formula, symmetry, case, method, remark, result, lab value
titanium monosilicide, Cmmm, "(100) surface plane, thickness t = 7.2 Å", DFT (PBEsol), -, E_vac − E_F 3.95 eV, -
monoclinic ZrO2, P21/c, "(001) surface, 7.8 Å film", MACE-MPA-0+D3(BJ) (machine-learned potential), -, specific surface energy 1.41 J/m², "ZrO2 (monoclinic, P21/c): mean surface energy 3.4 J/m² (surface enthalpy, anhydrous surface, averaged over facets, calorimetry on nanoparticles)"
HfSnO4, P-3m1, "N-on-O substitution (N_{O}) (next to 3 Sn), site fraction 1/16", DFT (PBEsol), -, net μ_spin per cell 1 Bohr magnetons; largest local magnetic moment (spin contribution) 0.683 Bohr magnetons, -
NaCl-type tin monoselenide, -, "(001) surface plane, thickness t = 12.0 Å", LAK, -, E_vac − E_VBM 4.19 eV, "SnSe (orthorhombic (GeS-type, Pnma)): ionisation energy 4.92 eV ((100) face, XPS secondary cut-off)"
ordered Sn0.5Si0.5O2, I41/amd, "(110) surface plane, thickness t = 7.0 Å", DFT (PBE), -, E_vac − E_VBM 7.85 eV, -
HfSn2, -, "(0001)-oriented film, ~13 Å thick, outermost Sn replaced by Si", DFT (PBE), -, N(E) within ~0.2 eV of E_F 0.636 states/eV per atom, -
In3P2As, P3m1, "neutral P monovacancy (V_{P}) (site 1 of 2), 24-atom supercell", DFT (r2SCAN), "doubtful: the moment doesn't fit the electron count, so bands are partly filled on this k-mesh", net μ_spin per cell 0.775 Bohr magnetons; largest local magnetic moment (spin contribution) 0.068 Bohr magnetons, -
ScInO3, R3c, "(11-20) surface, 10.8 Å film", DFT (PBEsol), -, electron affinity χ 4.50 eV, -
alpha-ZrSi, Pnma, -, DFT (PBEsol), -, E_f -1.03 eV/atom, "formation enthalpy -37 kcal/mol (FeB type, 298 K)"
Ge3Si3N8, Imm2, -, DFT (PBE), -, calculated maximum gap around the Fermi energy 2.103 eV; calculated occupied-unoccupied gap 2.103 eV, -
Ga2NP, P3m1, "neutral Ga monovacancy (V_{Ga}) (next to 4 N), 32-atom supercell", DFT (r2SCAN), -, average outward displacement of the defect's nearest neighbors 0.228 Å; largest displacement of a host atom 0.256 Å, -
tetragonal germania, -, "P-on-O substitution (P_{O}), site fraction 1/16", r2SCAN+rVV10, -, net μ_spin per cell 1 Bohr magnetons; largest local magnetic moment (spin contribution) 0.434 Bohr magnetons, -
Ta3Mo2, Fmmm, "(010) surface, 4.6 Å film", BLYP, -, N(E) within ~0.2 eV of E_F 1.312 states/eV per atom, -
Na5Cd2As3, I4/mmm, "neutral Cd vacancy, 30-atom cell", LAK, -, N(E) within ~0.4 eV of E_F 0.427 states/eV per atom, -
AuAg, P-6m2, -, EAM (force field), -, mean atomic volume 16.8 A^3/atom, -
La4Al3GaO12, R-3, -, DFT (PBEsol), -, mean atomic volume 11.0 A^3/atom, -
Sr3Sn2O7, Cmcm, "Sb-on-Sn substitution (Sb_{Sn}), site fraction 1/4", DFT (PBEsol), doubtful: two programs disagree under PBEsol, ΔE_sub 1.25 eV, -
Cr3Te2Se, P-6m2, "(11-20) surface plane, thickness t = 7.6 Å", DFT (PBEsol), -, E_vac − E_F 4.30 eV, -
Sn3ZnO4, Pmm2, "ultrathin sheet, 1 monolayer", DFT-LDA, doubtful, E_vac − E_VBM 5.16 eV, -
ordered W0.5Mo0.5N, P-3m1, "(10-10) surface plane, thickness t = 7.3 Å", DFT (r2SCAN), -, specific surface energy 2.17 J/m², -
ordered PtSe1.25S0.75, -, ultrathin sheet, DFT (PBEsol), -, average nearest-neighbour interatomic distance 2.423 Å; vertical distance between the top and bottom atoms 2.709 Å; lattice constant a 7.263 Å; b 12.58 Å; mean separation ⟨d⟩ between sulfur and its 3 closest neighbors 2.384 Å; mean separation ⟨d⟩ between selenium and its 3 closest neighbors 2.494 Å, -
TaNbSe2Te2, Cm, "ultrathin sheet, 2-layer slab", DFT-LDA, -, N(E) within ~0.2 eV of E_F 0.845 states/eV per atom, -
TaMn, Cmmm, -, DFT (PBE), -, calculated band gap 0.00 eV, -
WSeTe, -, "P-on-Se substitution (P_{Se}) in a sheet, site fraction 1/12", DFT (r2SCAN), -, net μ_spin per cell 1 Bohr magnetons; largest local magnetic moment (spin contribution) 0.201 Bohr magnetons, -